DFT results

r²SCAN+SOC predicts that BaPtZn3 (space group I4mm) has an electronic density of states near the Fermi level (within about 0.2 eV) of 0.486 states/eV per atom. HSE12 gives Ag<sub>3</sub>Mg<sub>2</sub>Sc<sub>2</sub> (space group R-3m) an electronic density of states near the Fermi level (within about 0.2 eV) of 0.397 states/eV per atom. vdW-DF-C09 predicts that CuTi<sub>2</sub>Zr (space group P4/mmm) has an electronic density of states near the Fermi level (within about 0.2 eV) of 1.004 states/eV per atom and a mean carrier speed at the Fermi energy of 2.182 10⁵ m/s. WC predicts that Rh<sub>2</sub>TiW<sub>3</sub> (space group Fmm2) has an electronic density of states near the Fermi level (within about 0.2 eV) of 0.908 states/eV per atom. SOGGA11 predicts that HfMoSi2C4 (space group P3m1) (+1% biaxial strain in the (0001) plane) (remark: doubtful: the average over energy may be far from the value at the Fermi level itself, and can even change the other way) has an electronic density of states near the Fermi level (within about 0.2 eV) of 0.321 states/eV per atom. LDA gives Nb3Sb (space group Pm-3n) an electronic density of states near the Fermi level (within about 0.2 eV) of 0.573 states/eV per atom. r²SCAN+SOC gives InMg<sub>3</sub>Zn<sub>2</sub> (space group P4/mmm) an electronic density of states near the Fermi level (within about 0.2 eV) of 0.328 states/eV per atom. LDA predicts that Ca<sub>4</sub>Pt (space group Pm-3m) has an electronic density of states near the Fermi level (within about 0.2 eV) of 0.667 states/eV per atom. As measured, Co2FeSi (Fm-3m) has an ordered moment of 2.6 μB (L2_1 full Heusler, for Fe, 300 K, XMCD at L2). r²SCAN+SOC gives Co2FeSi (space group Fm-3m) an electronic density of states near the Fermi level (within about 0.2 eV) of 0.206 states/eV per atom, a maximum spin magnetic moment on a single atom of 3.092 μB and a magnitude of the largest atomic orbital magnetic moment of 0.038 μB. r2SCAN predicts that TaTiC (space group Cm) (on the lattice of TaVC) has an electronic density of states near the Fermi level (within about 0.2 eV) of 0.643 states/eV per atom. LDA (VWN) predicts that AlZn<sub>3</sub> (space group Cmmm) (remark: doubtful) has an electronic density of states near the Fermi level (within about 0.2 eV) of 0.271 states/eV per atom. r2SCAN gives SrPbP (space group P4/nmm) (at 1.5 GPa) an electronic density of states near the Fermi level (within about 0.2 eV) of 0.249 states/eV per atom. AM05+U predicts that ZnGdPtGe$_{2}$ (space group I$\bar{4}$m2) (on the lattice of MgGdPtGe2) has an electronic density of states near the Fermi level (within about 0.2 eV) of 0.204 states/eV per atom, a near-E<sub>F</sub> spin polarization of -5.35 % and a maximum spin magnetic moment on a single atom of 6.923 μB. r²SCAN+SOC predicts that ScTa<sub>3</sub>Zr<sub>2</sub> (space group P-62m) (at the lattice parameters of ScHf<sub>3</sub>Zr<sub>2</sub>) has an electronic density of states near the Fermi level (within about 0.2 eV) of 1.248 states/eV per atom. PBEsol gives Mo<sub>2</sub>PSn (space group Pmn2<sub>1</sub>) an electronic density of states near the Fermi level (within about 0.2 eV) of 0.663 states/eV per atom, a Voigt–Reuss–Hill shear modulus of 78.35 GPa, an aggregate Young's modulus Y (VRH) of 204.9 GPa, a Poisson's ratio from the Hill-averaged bulk and shear moduli of 0.308, a v<sub>L</sub> (polycrystal) of 5.738 km s⁻¹ and a S-wave velocity of the polycrystalline material of 3.025 km s⁻¹. rVV10 gives Ga<sub>2</sub>LaTi<sub>2</sub> (space group I4/mmm) an electronic density of states near the Fermi level (within about 0.2 eV) of 1.059 states/eV per atom, a near-E<sub>F</sub> spin polarization of 7.40 % and a maximum spin magnetic moment on a single atom of 0.673 μB. r2SCAN predicts that N<sub>3</sub>Ti<sub>2</sub>Y (space group P-3m1) has an electronic density of states near the Fermi level (within about 0.2 eV) of 0.338 states/eV per atom, an unscreened plasma energy averaged over polarisation directions of 4.962 eV, a ħω_p,ab of 5.248 eV, a c-axis Drude plasma frequency of 4.335 eV, a direction-averaged ρλ of 12.13 10⁻¹⁶ Ω m² and a bulk resistivity × MFP, basal plane of 10.51 10⁻¹⁶ Ω m². AM05 predicts that Cu<sub>3</sub>HfTi<sub>2</sub> (space group P-3m1) (at the lattice parameters of HfTi<sub>2</sub>Zn<sub>3</sub>) has an electronic density of states near the Fermi level (within about 0.2 eV) of 1.010 states/eV per atom, a near-E<sub>F</sub> spin polarization of 10.75 % and a maximum spin magnetic moment on a single atom of 0.754 μB. SCAN+rVV10 gives ScSn<sub>2</sub> (space group Cmcm) an electronic density of states near the Fermi level (within about 0.2 eV) of 0.439 states/eV per atom. HSE06 gives AgCd<sub>2</sub>Sc (space group Fm-3m) (ε<sub>biax</sub> = +0.8% in the (111) plane) an electronic density of states near the Fermi level (within about 0.2 eV) of 0.406 states/eV per atom, a mean carrier speed at the Fermi energy of 6.600 10⁵ m/s, an energy relative to the unstrained structure of 1.299 meV/atom and a mean biaxial stress (tension positive) of 1.305 GPa. r2SCAN gives P<sub>3</sub>Y<sub>2</sub>Zr (space group I4/mmm) an electronic density of states near the Fermi level (within about 0.2 eV) of 0.252 states/eV per atom. LDA gives CHfNV (space group P-6m2) (at the lattice parameters of HfNbCN) (remark: doubtful: the average over energy may be far from the value at the Fermi level itself, and can even change the other way) an electronic density of states near the Fermi level (within about 0.2 eV) of 0.224 states/eV per atom. PBEsol gives Al<sub>3</sub>Ni<sub>2</sub>Sr (space group P6/mmm) an electronic density of states near the Fermi level (within about 0.2 eV) of 0.818 states/eV per atom, a Voigt–Reuss–Hill shear modulus of 47.38 GPa, an aggregate Young's modulus Y (VRH) of 121.6 GPa, a second-order elastic constant C<sub>11</sub> of 144.5 GPa, a second-order elastic constant C<sub>12</sub> of 40.73 GPa and a second-order elastic constant C<sub>13</sub> of 84.39 GPa. r2SCAN gives ErFe2Si2 (space group I4/mmm) (biaxially strained by +1% in the (001) plane) (remark: doubtful: the cell isn't fully relaxed) an electronic density of states near the Fermi level (within about 0.2 eV) of 0.847 states/eV per atom, a near-E<sub>F</sub> spin polarization of -58.10 %, a maximum spin magnetic moment on a single atom of 2.862 μB, an energy relative to the unstrained structure of 1.541 meV/atom and a mean biaxial stress (tension positive) of 3.128 GPa.